Calculations on ilmenite FeTiO3 [R-3] (on the r2SCAN+U structure) with PBE0 yield a calculated VBM–CBM gap of 3.28 eV.
Calculations on KZn4(BO3)3 [P2/c] (on the r2SCAN structure) with r2SCANh yield a calculated VBM–CBM gap of 4.38 eV.
With PBE+D3, we obtain for beryllium aluminium silicate (Be3Al2Si6O18) [P6/mcc] a calculated VBM–CBM gap of 5.41 eV. Measurements on Be3Al2Si6O18 (P6/mcc) find a band gap of 8.9 eV (single crystal, 300 K, estimate from VUV reflection and luminescence excitation spectra).
With HSE06 hybrid DFT, we obtain for FeK2Ge3Se8 [P21] (lattice parameters and atomic positions from r2SCAN+rVV10) a calculated VBM–CBM gap of 2.18 eV. In the lab, it shows a band gap of 1.95 eV (monoclinic).
Calculations on ordoñezite (zinc antimonate) (single point on the r2SCAN geometry) with G0W0@r2SCAN, plus r2SCAN's shift by spin-orbit coupling yield a calculated VBM–CBM gap of 3.25 eV. Experimentally, it has an optical gap of 3.38 eV (the weak onset of a forbidden direct transition, at an unstated temperature, from a Tauc plot, on a single crystal).
Calculations on spherocobaltite (cobalt(II) carbonate) with B3LYP yield a calculated VBM–CBM gap of 4.32 eV.
With B3LYP, we obtain for indium orthovanadate-III (single point on the r2SCAN geometry) a calculated VBM–CBM gap of 4.98 eV.
Calculations on tetragonal bismuthyl bromide with DFT (PBEsol) yield a calculated VBM–CBM gap of 2.12 eV. As measured, BiOBr (P4/nmm) has a band gap of 2.8 eV (matlockite (PbFCl type), approximate).